Simulation summary

Task: estimate the PBEsol result for Co2Ag2In3Al3 in Pm, No. 6 (-1.5% isotropic strain within the (001) plane).
Answer: mean atomic volume 17 Å³ per atom

Q: What does SevenNet-l3i5 (machine-learned potential) give for Pb2ZrHfO6 in I4mm, No. 107?
A: The lowest optical phonon frequency at Γ (imaginary shown as negative) is -50.42 cm-1.

Q: What does r2SCAN give for HgZnSe2 in P3m1, No. 156?
A: The unit cell dimension a is 4.165 angstrom, the c-axis length is 6.930 angstrom, the density is 6.761 g cm⁻³, the mean nearest-neighbor separation is 2.514 angstrom, the shortest center-to-vertex distance in the Se coordination polyhedron is 2.450 angstrom and the first-shell Se bond distance (max.) is 2.648 angstrom.

Q: What does PET-OMat-S (machine-learned potential) give for Ce2SbBi in R-3m, No. 166?
A: The lowest optical phonon frequency at Γ (imaginary shown as negative) is 83.34 cm-1.

Q: What does MACE-MPA-0 (machine-learned potential) give for Ti2W2Cu in Cm, No. 8?
A: The shear modulus (VRH average) is 61.40 GPa, the aggregate Young's modulus Y (VRH) is 161.9 GPa, the ν_VRH is 0.318, the aggregate compressional wave velocity VP is 4.500 km s⁻¹, the polycrystalline transverse sound velocity is 2.324 km s⁻¹ and the Debye temperature ΘD from the average sound velocity is 311.4 K.

Q: What does PBEsol give for NiCu in Amm2, No. 38 (remark: doubtful)?
A: The density of electronic states g(E) within roughly 0.4 eV on either side of the Fermi level is 0.938 states/eV per atom.

Q: What does MACE-MPA-0 (machine-learned potential) give for Mg3Zn5O8 in Pm?
A: The mean atomic volume is 12 Å³ per atom.

Q: What does PBE+D3(BJ) give for MoReS4 in P-3m1, No. 164 (under 0.5 GPa pressure)?
A: The unit cell dimension a is 3.132 angstrom, the c-axis length is 23.75 angstrom, the density is 6.756 g cm⁻³, the mean nearest-neighbor separation is 2.394 angstrom, the shortest center-to-vertex distance in the Re coordination polyhedron is 2.381 angstrom and the first-shell Re bond distance (max.) is 2.413 angstrom.

Q: What does PBEsol give for TaNb2CN2 in P-6m2, No. 187 (+4.5% isotropic strain within the (0001) plane)?
A: The density of electronic states g(E) within roughly 0.2 eV on either side of the Fermi level is 0.449 states/eV per atom, the strain energy per atom is 92.87 meV per atom and the average in-plane stress (σxx + σyy)/2 (tensile > 0) is 28.24 GPa.

Task: estimate the PBE+D3 result for AlB3N4 in Pmm2, No. 25.
Answer: mean atomic volume 10 Å³ per atom

Q: What does PET-OMAD-S (machine-learned potential) give for Ta5Nb3C8 in R3m, No. 160?
A: The lowest optical phonon frequency at Γ (imaginary shown as negative) is 54.17 cm-1.

Q: What does PET-OMat-S (machine-learned potential) give for PdPtTe2 in Pmmm, No. 47?
A: The mean atomic volume is 27 Å³ per atom.

Q: What does PET-OMAD-S (machine-learned potential) give for Si3C2Ge in P3m1?
A: The ΔEf is 0.1 eV per atom.

Task: estimate the r2SCAN+rVV10 result for Ga6AlN7 in C2/m, No. 12 (remark: doubtful).
Answer: directionally averaged hole effective mass (harmonic mean) 0.717 m_0

As measured, HfSe2 (P-3m1) has a smallest direct gap of 2.02 eV (1T, reflectivity).
Q: What does rev-vdW-DF2 give for 1T-hafnium(IV) selenide?
A: The theoretical minimum direct band gap is 1.494 eV.

Task: estimate the r2SCAN result for ScNiP in F-43m, No. 216.
Answer: theoretical minimum direct band gap 1.418 eV